Simulation summary

formula; space group; case; method; remark; result; measured
magnesium and germanium co-doped GaN, hexagonal BN-like polymorph with planarity enforced, 8.33% and 8.33% of cation sites respectively; -; stress-free, one quasi-random Ga40Mg4Ge4N48 cell; DFT (LDA); not checked against measurements; "cell parameter a 3.300 Å; c 4.600 Å"; -
layered hexagonal (held flat) Al0.67Sc0.33N with Ti on 8.33% of the cation sites and C on 8.33% of the anion sites; -; stress-free, one quasi-random Al28Sc16Ti4C4N44 cell; DFT (LDA); not checked against measurements; "cell parameter a 3.429 Å; c 4.258 Å"; -
layered hexagonal ZnO with Ge donors on 4.17% of the cation sublattice and compensating metal-site vacancies on 4.17% of it, flat layers imposed; -; stress-free, one quasi-random Zn44Ge2O48 cell; DFT (r2SCAN); not checked against measurements; "cell parameter a 3.415 Å; c 4.458 Å"; -
layered hexagonal AlN with Hf donors on 6.25% of the cation sublattice and compensating metal-site vacancies on 2.08% of it, flat layers imposed; -; clamped to the wurtzite phase's (0001) plane at -2% biaxial strain, one quasi-random Al44Hf3N48 cell; DFT (LDA); not checked against measurements; "cell parameter a 3.060 Å; c 4.555 Å"; -
rutile TiO2 with 1 Zn for Ti and 1 interstitial Zn in 16 formula units; -; lowest arrangement found, stress-free, space group Cm, the ideal rutile cell's axes a ≤ b; DFT (LDA); "not checked against measurements; the rutile cell can't hold a distortion that may lower it"; "lattice parameter along the a axis 4.557 Å; b 4.653 Å; lattice constant c 2.920 Å; formula unit volume V_fu 30.96 Å^3; max(abs(α − 90°), abs(β − 90°), abs(γ − 90°)) 0.4 deg"; -
TiO2:Zn,H (rutile, 1 Zn_Ti + 2 H_i in 16 f.u.); -; lowest arrangement found, stress-free, space group P-1, the ideal rutile cell's axes a ≤ b; r2SCAN+rVV10; "not checked against measurements; the rutile cell can't hold a distortion that may lower it"; "lattice parameter along the a axis 4.549 Å; b 4.675 Å; lattice constant c 2.957 Å; formula unit volume V_fu 31.43 Å^3; max(abs(α − 90°), abs(β − 90°), abs(γ − 90°)) 0.6 deg"; -
(001)-oriented SrZrO3/BaZrO3 perovskite superlattice; -; 1 and 1 cation planes in turn, stress-free, space group P21/m, pseudocubic axes a ≤ b; r2SCAN+rVV10; "not checked against measurements; its symmetry isn't settled"; "lattice parameter along the a axis 4.133 Å; b 4.170 Å; lattice constant c 4.146 Å; formula unit volume V_fu 71.46 Å^3; mean interoctahedral B–X–B bond angle 163.7 deg; max(abs(α − 90°), abs(β − 90°), abs(γ − 90°)) 0.2 deg"; -
zinc blende AlN co-doped with 8.33% Li and 16.7% Ti on the cation sites; -; stress-free, one quasi-random Al36Ti8Li4N48 cell; r2SCAN+rVV10; not checked against measurements; cell parameter a 4.418 Å; -
SrHfO3 perovskite (2 Nd_Sr + 1 Sr vacancy per 8 f.u.); -; lowest arrangement found, stress-free, space group Pm, pseudocubic axes a ≤ b ≤ c; DFT (PBEsol); not checked against measurements; "lattice parameter along the a axis 4.036 Å; b 4.053 Å; lattice constant c 4.067 Å; formula unit volume V_fu 66.51 Å^3; mean interoctahedral B–X–B bond angle 154.5 deg; max(abs(α − 90°), abs(β − 90°), abs(γ − 90°)) 0.7 deg"; -
scandium trialuminide; Pm-3m, #221; L12 structure, under a constant hydrostatic pressure of 4 GPa; RPBE; -; unit-cell edge length a 4.075 Å; Al3Sc (L12 ordered cubic, Pm-3m) at ambient pressure: a = 4.103 Å (300 K)
lithium and boron co-doped ZnO, hexagonal BN-like polymorph with planarity enforced, 4.17% and 4.17% of cation sites respectively; -; stress-free, one quasi-random Zn44Li2B2O48 cell; DFT (PBEsol); not checked against measurements; "cell parameter a 3.350 Å; c 4.585 Å"; -